According to SevenNet-0 (machine-learned potential), Pt2Cr (Cmcm, No. 63) has a volume of 14.6 Å³ per atom.
At the DFT-r2SCAN level, 15R-SiC (R3m) (+0.8% uniaxial strain along [1-100]) shows a theoretical minimum direct band gap of 3.662 eV. Experimentally, unstrained SiC (3C, F-43m) has a smallest direct gap of 6.0 eV (298 K).
According to DFT-r2SCAN, V2SnO6 (C2/c, No. 15) (fixed SnNb2O6 cell) has an average nearest-neighbour interatomic distance of 1.774 Å and a ⟨dNN⟩ (V site, 6-fold coordination) of 1.987 Å.
According to DFT-PBEsol, WMnBa2O6 (I4/mmm, No. 139) (remark: not the ground state) has a mass per unit volume of 7.503 g/cm³, an average nearest-neighbour interatomic distance of 2.142 Å, a unit cell dimension a of 5.745 Å, a lattice constant c of 8.173 Å and a ⟨dNN⟩ (Ba site, 8-fold coordination) of 2.879 Å.
At the DFT-r2SCAN level, TiRbBr3 (P63/mmc, No. 194) (biaxially strained by -2.4% in the (11-20) plane, cell otherwise fixed) shows a N(E) within ~0.2 eV of EF of 0.429 states/eV per atom.
At the DFT-r2SCAN level, InCuSe2 (R-3m, No. 166) (ε_biax = +3% in the (0001) plane) shows an ε⊥ (normal to the (0001) plane) of -2.509 %.
At the DFT-PBEsol level, NbCo4Ti5 (P4/mmm) (at 6 GPa) shows a volume of 13.0 Å³ per atom.
At the MACE-MPA-0 (machine-learned potential) level, SnZnAg2SeTe3 (Cm, No. 8) shows a K0 of 37 GPa.
According to r2SCAN+rVV10, Fe2B (I4/mcm, No. 140) (ε_biax = -2.4% in the (001) plane) (remark: doubtful) has a volume of 8.8 Å³ per atom. In the lab, unstrained Fe2B (I4/mcm) shows a volume of 9.24 Å³/atom (diffraction).
According to AM05, Sn2AgPd2Au (P3m1, No. 156) (fixed AuPd2NiSn2 cell) has a N(E) within ~0.2 eV of EF of 0.285 states/eV per atom.
At the DFT (LDA) level, Pd2Ti (I4/mmm, No. 139) (at 5 gigapascals) shows a N(E) within ~0.2 eV of EF of 0.696 states/eV per atom and a Fermi velocity averaged over the Fermi surface of 3.266 10⁵ m/s.
At the HSE12s level, TaPd2In (P4/mmm) (remark: without LO-TO splitting) shows a highest-frequency Γ mode without LO–TO splitting of 175 cm^-1.
According to PBEsol+DMFT, tetragonal rutile VO2 (strained +2.25% in shear between [110] and [001]) has a largest long-lived d-shell local moment in the paramagnetic state of 0.726 Bohr magnetons, a largest equal-time local magnetic moment of any d shell of 1.603 Bohr magnetons and a quasiparticle mass renormalization of 2.049.
At the PET-OMat-S (machine-learned potential) level, Ag2CdSiSe2Te2 (Pm) shows an enthalpy of formation of -0.26 eV/atom.
At the TASK level, InGaS3 (P61) (-4.5% uniaxial strain along [0001]) shows a theoretical minimum direct band gap of 3.516 eV. Experiment gives unstrained InGaS3 (P61) a band gap of 2.73 eV (imaging spectroscopic ellipsometry).
At the DFT-r2SCAN level, SnGe3Si6 (Imm2, No. 44) (remark: doubtful: the gap is so narrow that the bands may be inverted) shows a me* of 0.27 m_e.
At the DFT (LDA) level, YAu4Ag2 (I4/mmm) shows an enthalpy of formation of -0.39 eV/atom.
According to DFT-r2SCAN, RhFe7 (Fm-3m) (on the lattice of RhNi7) has a magnetic moment of 2.48 μ_B/atom.
According to DFT-HSE06, MoKCsOF5 (Imm2, No. 44) (ε_biax = -1% in the (010) plane) has a volume of 20.5 Å³ per atom.
At the DFT-PBEsol level, stannite SnCdCu2Se4 (I-42m, No. 121) shows a 589 nm reflectivity of 28.14 %, a 589 nm refractive index of 3.013, an absorption index k at 589 nm of 0.817, a 193 nm refractive index of 1.794 and an absorption index k at 193 nm of 2.107.
According to DFT-PBEsol, Nb2VSiGe5 (C2) has a N(E) within ~0.2 eV of EF of 0.468 states/eV per atom, a VRH shear modulus G of 120.1 GPa, a modulus of elasticity (Hill average) of 288.2 GPa, a ν_VRH of 0.200, a longitudinal wave velocity of the polycrystalline aggregate of 6.460 km s⁻¹ and a S-wave velocity of the polycrystalline material of 3.957 km s⁻¹.
According to GLLB-SC, Mg2Cd6S7Se (P3m1) has a me* of 0.20 m_e.
According to r2SCAN+rVV10, C12H36Cl12O6S6Tc3 (P-1) (at 3 GPa) (remark: doubtful) has a me* of 4.62 m_e.
At the r2SCAN+D3(BJ) level, Sn3CdO4 (I4mm, No. 107) shows a theoretical minimum direct band gap of 1.453 eV.
At the DFT-PBEsol level, ZnZr4Hf (P4/mmm, No. 123) (ε_biax = -1.5% in the (100) plane) shows a volume of 20.4 Å³ per atom.
According to HSE06+D3(BJ), C10H5ClO3 (P-1, No. 2) (at 2 gigapascals) has a theoretical Eg of 3.75 eV.
At the DFT-PBEsol level, Cd2CaSrO4 (I4/mmm, No. 139) (fixed SrCaCu2O4 cell) shows a N(E) within ~0.2 eV of EF of 0.131 states/eV per atom.
At the LAK level, LiHTe (Pmc21) (+2.25% biaxial strain in the (100) plane, other dimensions held) (remark: doubtful) shows a me* of 0.55 m_e.
According to DFT (LDA), TaW5 (P4/mmm, No. 123) has a N(E) within ~0.2 eV of EF of 0.417 states/eV per atom.
According to DFT-r2SCAN, Mn4WHf (F-43m, No. 216) has a N(E) within ~0.2 eV of EF of 1.456 states/eV per atom.
At the BEEF-vdW level, Ru (R-3m, No. 166) shows a theoretical Eg of 0.00 eV. Measurements on Ru (hexagonal, P63/mmc) find a band gap of 0 eV (a metal, no gap).
At the DFT-r2SCAN level, WTl2Br6 (Fm-3m, No. 225) (biaxially strained by -3% in the (111) plane, cell otherwise fixed) shows an average nearest-neighbour interatomic distance of 2.736 Å, a minimum first-shell distance around W of 2.504 Å and a d_max from W to its first coordination shell of 2.504 Å.